DFT results

According to r2SCAN, Co3Ge (space group Pm-3m) has a largest atomic moment of 1.68 μB, a size of the spin polarisation at Fermi level of 48 % and a lead of parallel spins over the best other order of 11 meV per magnetic atom. According to r2SCAN, AlRuCa (space group Imma) has a bulk modulus of 97 GPa. At the r2SCAN+rVV10 level, ZnIn2SnN4 (space group Pc) shows a shear modulus of 62 GPa and a Young's modulus of 162 GPa. According to r2SCAN+U, OsTi11O24 (space group C222) has a density of 4.40 g/cm³ and an energy above competing phases of 34 meV/atom. According to r2SCAN, the (010) Pt7Rh9Ta4 surface (space group Pm) has a surface energy of 2.4 J/m2. At the r2SCAN level, Au2CuTi3 (space group Pmma) shows a calculated band gap of 0.0 eV. According to r2SCAN, the (100) surface of Ni2SiO4 (space group Pnma) has a surface energy of 1.1 J/m2. At the HSE06 level, tristrontium silicate (Sr3SiO5) (space group P4/ncc) shows a calculated band gap of 5.5 eV. At the r2SCAN level, LiHf7Si7Te7 (space group C2/c) shows a formation energy of -0.8 eV/atom. According to r2SCAN, Ti8Ru8Ir8Ga7Si (space group F-43m) has a volume of 14 Å³/atom. At the r2SCAN level, Si39C41 (space group P-4) shows a formation energy of -0.3 eV/atom. According to r2SCAN, MoNb4Ge5Sb5 (space group P4/n) has a bulk modulus of 134 GPa. At the r2SCAN level, a neutral N monovacancy (V(N)) in NiZr2N (space group Cmcm) (in the nitrogen-rich limit) shows a formation energy of 3.7 eV. At the r2SCAN+rVV10 level, In17N12 (space group R3m) shows a formation energy of -0.1 eV/atom. At the r2SCAN level, titanium disilicide (TiSi2) (space group I4_1/amd) shows a volume of 14 Å³/atom. When TiSi2 (Fddd) is measured, the volume is 14.14 Å³/atom (diffraction). According to r2SCAN+U, the (111) VMgP4O12 surface (space group C2/c) has a surface energy of 0.9 J/m2.